Simulation summary

[DFT (PBEsol)] Mg2Si (Fm-3m), +2% biaxial strain in the (111) plane: volume = 22 Å³ per atom [lab value: unstrained Mg2Si (Fm-3m): volume 21.34 Å³/atom (diffraction)]
[r2SCAN meta-GGA] YRhPtAu (Pmmm): lowest optical phonon at the zone centre (negative if imaginary) = 94.10 cm⁻¹
[MACE-MPA-0 (machine-learned potential)] K2TlAsCl6 (R3), (11-20) plane strained biaxially by +1.6%, remaining dimensions unchanged: lowest optical phonon at the zone centre (negative if imaginary) = 32.35 cm⁻¹
[MN15-L] ordered In0.25Al0.75N (Amm2): computed smallest direct gap = 2.344 eV
[DFT (PBEsol)] Na2SrSnTe4 (I-42m) (remark: doubtful: the gap is so narrow that the bands may be inverted): hole mass (harmonic mean over directions) = 0.497 m_e
[r2SCAN meta-GGA] CaZn2P2 (P-3m1), uniaxial [11-20] strain of +1.5%: energy relative to the unstrained cell = 1.882 meV/atom, uniaxial stress, positive in tension = 2.097 GPa
[DFT (PBEsol)] InAu2AsSe4 (P1): hole mass (harmonic mean over directions) = 0.618 m_e
[DFT (PBEsol)] Pb2Nb2O7 (C2/m): volume = 15 Å³ per atom
[SevenNet-0+D3(BJ) (machine-learned potential)] Ag2Al2Se3Te (C2): formation energy = -0.5 eV per atom
[DFT-LDA] Mg2HgZnS4 (P3m1) (remark: doubtful: the cell isn't fully relaxed): volume = 22 Å³ per atom
[HSE06 hybrid DFT] Lu3C2 (P-3m1) (remark: doubtful: it includes the strain energy of another functional's geometry): formation energy = -0.4 eV per atom
[PBEsol+DMFT] MnRh2Ga (Fm-3m), uniaxial [001] strain of +1.5%: computed band gap = 0.0 eV